[DFT-PBEsol] orthorhombic Zr2CoRh [Cmmm]: volume = 16.3 Å^3/atom
[DFT-r2SCAN] hexagonal La3CuZrS7 [P63], -2.4% biaxial strain in the (10-10) plane: hole conductivity effective mass (directional harmonic mean) = 1.465 mₑ, strain energy = 7.431 meV/atom, average in-plane stress (tensile positive) = -2.091 GPa
[DFT (LDA)] monoclinic MnIrO4 [P2/m], -2% biaxial strain in the (100) plane: magnetic moment = 0.39 Bohr magnetons per atom
[DFT-PBEsol] trigonal MgCdBe2Te4 [P3m1]: ΔE_f = -0.39 eV per atom
[r²SCAN+rVV10+SOC] orthorhombic C4H6N2S2Sn [Pmmn], at 4 GPa: volume = 11.4 Å^3/atom; vs observed: C4H6N2S2Sn (Pmmn) at ambient pressure: volume = 13.92 Å³/atom (174 K, diffraction)
[r²SCAN+D3(BJ)] triclinic C7H7NO3S [P-1]: softest optical mode frequency at q = 0 (negative if unstable) = 40.44 cm^-1
[PET-OMAD-S (machine-learned potential)] orthorhombic Ti4Mn2Rh4Au2Al3Ga [Fmm2], +3% uniaxial strain along [010]: strain energy = 7.426 meV/atom, uniaxial normal stress (compression negative) = 5.813 GPa
[DFT-r2SCAN] C7H5N3S6 [P-1] (remark: doubtful): electron effective mass m* = 2.09 mₑ
[LAK] rhombohedral Mg3V2S8 [R-3m] (remark: doubtful: it includes the strain energy of another functional's geometry): ΔE_f = -0.98 eV per atom
[PET-MAD-S 1.6 (machine-learned potential)] tetragonal AgCuHgGeS4 [I-4], -3% uniaxial strain along [100]: volume = 21.4 Å^3/atom
[DFT-PBEsol] trigonal CoFe [P-3m1] (remark: not the ground state): magnetic moment = 0.50 Bohr magnetons per atom; vs observed: Fe0.5Co0.5 (Pm-3m): saturation moment per atom = 2.42 μB (magnetization)
[DFT-PBEsol] trigonal Co3Pt2 [P-3m1], +1.5% biaxial strain in the (0001) plane, other dimensions held (remark: doubtful): DOS within ~0.2 eV of E_F = 1.029 states/eV per atom, spin polarisation near the Fermi level = -38.68 %, strain energy = 10.66 meV/atom